First-principles data

Q: What does r2SCAN give for monoclinic AgIn (space group C2/m)?
A: The density is 8.838 g/cm³ and the mean distance to the nearest neighbour is 2.849 Å.

Task: estimate the PBEsol result for tetragonal Cu2GaScSe4 (space group I-4).
Answer: density 5.130 g/cm³, mean distance to the nearest neighbour 2.423 Å, lattice constant a 5.605 Å, lattice constant c 11.49 Å and mean distance from the Sc site to its 4 nearest neighbours 2.568 Å

Task: estimate the PBEsol result for tetragonal BaCaRuO4 (space group I4mm).
Answer: density 5.984 g/cm³, mean distance to the nearest neighbour 2.116 Å, lattice constant a 3.858 Å, lattice constant c 12.77 Å and mean distance from the Ba site to its first shell of neighbours 2.458 Å

Q: What does PBE give for orthorhombic ZrNbGe2 (space group Immm)?
A: The density is 7.544 g/cm³, the mean distance to the nearest neighbour is 2.699 Å, the lattice constant a is 3.791 Å, the lattice constant b is 4.942 Å, the lattice constant c is 7.740 Å and the mean distance from the Nb site to its 10 nearest neighbours is 2.952 Å.

Q: What does PBE give for trigonal Hf4CNS2 (space group P-31m)?
A: The density is 11.39 g/cm³, the mean distance to the nearest neighbour is 2.365 Å, the lattice constant a is 5.819 Å and the lattice constant c is 11.99 Å.

Q: What does r2SCAN give for Hg2Mn4Se5Te (space group P3m1)?
A: The density is 5.660 g/cm³, the mean distance to the nearest neighbour is 2.603 Å, the lattice constant a is 4.311 Å, the lattice constant c is 20.84 Å and the mean distance from the Mn site to its 4 nearest neighbours is 2.594 Å.

Q: What does PBE give for tetragonal Hg3STe2 (space group I-4m2)?
A: The density is 7.362 g/cm³, the mean distance to the nearest neighbour is 2.761 Å, the lattice constant a is 4.575 Å, the lattice constant c is 19.16 Å and the mean distance from the Hg site to its 4 nearest neighbours is 2.793 Å.

Q: What does PBE+D3(BJ) give for rhombohedral AgYF2I2 (space group R3m)?
A: The density is 5.064 g/cm³, the mean distance to the nearest neighbour is 2.505 Å, the lattice constant a is 4.220 Å and the mean distance from the Ag site to its 6 nearest neighbours is 2.930 Å.

Task: estimate the PBE result for hcp Ag (space group P63/mmc).
Answer: density 10.03 g/cm³, mean distance to the nearest neighbour 2.917 Å, lattice constant a 2.917 Å, lattice constant c 4.846 Å and shortest distance from Ag to another atom 2.917 Å
When it is measured, a = 2.93, c = 4.79 Å (diffraction). When Ag (cubic, Fm-3m) is measured, the density is 10.49 g/cm³.

Task: estimate the r2SCAN result for CaF2-type CoSi2 (-2% (001) biaxial strain).
Answer: density 5.172 g/cm³, mean distance to the nearest neighbour 2.291 Å, shortest distance from Co to its first shell of neighbours 2.291 Å, longest distance from Co to its first shell of neighbours 2.291 Å and strain normal to the (001) plane 2.617 %
Experimentally, unstrained CoSi2 (cubic, Fm-3m) has a density of 4.954 g/cm³.

Task: estimate the PBEsol result for ZnTe (+0.75% (001) biaxial strain).
Answer: density 5.699 g/cm³, mean distance to the nearest neighbour 2.634 Å, shortest distance from Zn to its first shell of neighbours 2.634 Å, longest distance from Zn to its first shell of neighbours 2.634 Å and strain normal to the (001) plane -0.850 %
Measurements on unstrained ZnTe (F-43m) find a density of 5.7 g/cm³ (300 K).

Q: What does rev-vdW-DF2 give for PbSi3C2Ge2 (space group P3m1)?
A: The density is 5.745 g/cm³, the mean distance to the nearest neighbour is 2.124 Å, the lattice constant a is 3.199 Å, the lattice constant c is 15.03 Å and the mean distance from the Pb site to its first shell of neighbours is 2.688 Å.

Q: What does LDA give for orthorhombic HFeS2 (space group Pnnm)?
A: The density is 4.508 g/cm³, the mean distance to the nearest neighbour is 1.735 Å, the lattice constant a is 4.843 Å, the lattice constant b is 5.433 Å, the lattice constant c is 3.388 Å and the mean distance from the S site to its first shell of neighbours is 1.574 Å.

Task: estimate the PBE result for trigonal NbRuCN (space group P3m1).
Answer: density 8.472 g/cm³, mean distance to the nearest neighbour 2.089 Å, lattice constant a 2.960 Å, lattice constant c 5.681 Å and mean distance from the Ru site to its 6 nearest neighbours 2.227 Å

Q: What does PBE give for trigonal HfV2O6 (space group P-3m1) (remark: doubtful)?
A: The density is 7.133 g/cm³.

Q: What does rVV10 give for orthorhombic AlBAs2 (space group Amm2)?
A: The density is 3.388 g/cm³, the mean distance to the nearest neighbour is 2.101 Å, the lattice constant a is 7.486 Å, the lattice constant b is 3.702 Å, the lattice constant c is 19.91 Å and the mean distance from the As site to its first shell of neighbours is 2.102 Å.

Q: What does PBEsol give for tetragonal Ta2CuNiAl8 (space group P4/mmm)?
A: The density is 5.258 g/cm³, the mean distance to the nearest neighbour is 2.619 Å, the lattice constant a is 6.343 Å, the lattice constant c is 5.495 Å and the mean distance from the Ta site to its 10 nearest neighbours is 2.653 Å.

Task: estimate the PBE result for LaAl4 (space group I4/mmm).
Answer: density 3.846 g/cm³, mean distance to the nearest neighbour 2.759 Å, lattice constant a 4.347 Å, lattice constant c 11.28 Å and mean distance from the La site to its 16 nearest neighbours 3.446 Å
In experiments on it, the density is 4.08 g/cm³ (tetragonal, X-ray density) and a = 4.43 Å (BaAl4 type).

Task: estimate the PBE result for orthorhombic CaCuO2 (space group Cmcm).
Answer: density 4.336 g/cm³, mean distance to the nearest neighbour 2.012 Å, lattice constant a 3.375 Å, lattice constant b 15.80 Å, lattice constant c 3.897 Å and mean distance from the Ca site to its 7 nearest neighbours 2.502 Å

Task: estimate the PBE result for monoclinic KBiZrTiO6 (space group Cm).
Answer: density 4.575 g/cm³, mean distance to the nearest neighbour 2.021 Å, lattice constant a 11.21 Å, lattice constant b 5.668 Å, lattice constant c 6.057 Å and β of the conventional cell 114.3 °

Task: estimate the PBE result for trigonal SnPbGe2 (space group P3m1).
Answer: density 6.180 g/cm³, mean distance to the nearest neighbour 2.723 Å, lattice constant a 4.461 Å, lattice constant c 7.347 Å and mean distance from the Pb site to its 4 nearest neighbours 2.763 Å

Q: What does rVV10 give for hexagonal FeNbTe2Se2 (space group P-6m2)?
A: The density is 6.500 g/cm³, the mean distance to the nearest neighbour is 2.656 Å, the lattice constant a is 3.580 Å, the lattice constant c is 12.94 Å and the mean distance from the Te site to its 3 nearest neighbours is 2.817 Å.

Q: What does r2SCAN give for hexagonal LaNi3B2 (space group P6/mmm)?
A: The density is 7.945 g/cm³, the mean distance to the nearest neighbour is 2.273 Å, the lattice constant a is 5.162 Å, the lattice constant c is 3.049 Å and the mean distance from the Ni site to its 4 nearest neighbours is 2.132 Å.

Task: estimate the PBEsol result for trigonal AuPd2 (space group P-3m1).
Answer: density 14.76 g/cm³, mean distance to the nearest neighbour 2.757 Å, lattice constant a 2.792 Å, lattice constant c 6.830 Å and mean distance from the Pd site to its 12 nearest neighbours 2.785 Å

Task: estimate the PBE result for tetragonal Ba2TiNbO6 (space group P4/mmm).
Answer: density 6.229 g/cm³, mean distance to the nearest neighbour 2.198 Å, lattice constant a 4.086 Å, lattice constant c 8.167 Å and mean distance from the Ti site to its 6 nearest neighbours 2.045 Å

Task: estimate the r2SCAN result for cubic ZnTiO3 (space group Pm-3m).
Answer: density 4.847 g/cm³, mean distance to the nearest neighbour 2.062 Å, lattice constant a 3.809 Å and mean distance from the Zn site to its 12 nearest neighbours 2.693 Å
Experimentally, ZnTiO3 (R-3) has a density of 5.16 g/cm³.

Task: estimate the PBEsol result for monoclinic HfTaTi2Si4 (space group Pm).
Answer: density 7.758 g/cm³, mean distance to the nearest neighbour 2.498 Å, lattice constant a 5.044 Å, lattice constant b 3.686 Å, lattice constant c 6.534 Å and β of the conventional cell 90.58 °

Task: estimate the r2SCAN result for tetragonal Pb2BiNbO6 (space group I4/m).
Answer: density 9.005 g/cm³, mean distance to the nearest neighbour 2.151 Å, lattice constant a 5.899 Å, lattice constant c 8.608 Å and mean distance from the Pb site to its 8 nearest neighbours 2.788 Å

Task: estimate the PBE result for KLiTaNbO6 (space group R3).
Answer: density 5.312 g/cm³, mean distance to the nearest neighbour 1.999 Å, lattice constant a 5.639 Å, lattice constant c 14.16 Å and mean distance from the K site to its 6 nearest neighbours 2.782 Å

Q: What does PBEsol give for tetragonal CsBiNb2O7 (space group P4/mmm)?
A: The density is 6.274 g/cm³, the mean distance to the nearest neighbour is 2.104 Å, the lattice constant a is 3.873 Å, the lattice constant c is 11.29 Å and the mean distance from the Bi site to its 12 nearest neighbours is 2.692 Å.

Q: What does PBE give for Li2PbNSb (space group P4/mmm)?
A: The density is 6.479 g/cm³, the mean distance to the nearest neighbour is 2.411 Å, the lattice constant a is 4.384 Å, the lattice constant c is 4.759 Å and the mean distance from the Sb site to its 12 nearest neighbours is 3.190 Å.

Task: estimate the PBEsol result for trigonal AgHgClBr (space group P3m1).
Answer: density 5.889 g/cm³, mean distance to the nearest neighbour 2.637 Å, lattice constant a 4.170 Å, lattice constant c 7.937 Å and mean distance from the Hg site to its 4 nearest neighbours 2.883 Å